First-principles data

ZrO2 (P42/nmc), -1.5% biaxial strain in the (100) plane
functional: DFT (LDA)
mean electron effective mass: 0.76 electron masses

trigonal HfTe2 (hafnium(IV) telluride) (P-3m1)
functional: DFT (LDA)
volume: 28 Å³ per atom

hexagonal CrN (chromium(III) nitride) (P-6m2)
functional: TPSS
density of states within about 0.2 eV of the Fermi level: 0.725 states/eV per atom
mean Fermi velocity: 3.283 10⁵ m/s

monoclinic Ni3Sn4 (C2/m), -0.8% biaxial strain in the (010) plane
functional: DFT (PBE)
volume: 19 Å³ per atom
measured: unstrained Ni3Sn4 (C2/m): volume = 17.86 Å³/atom (diffraction)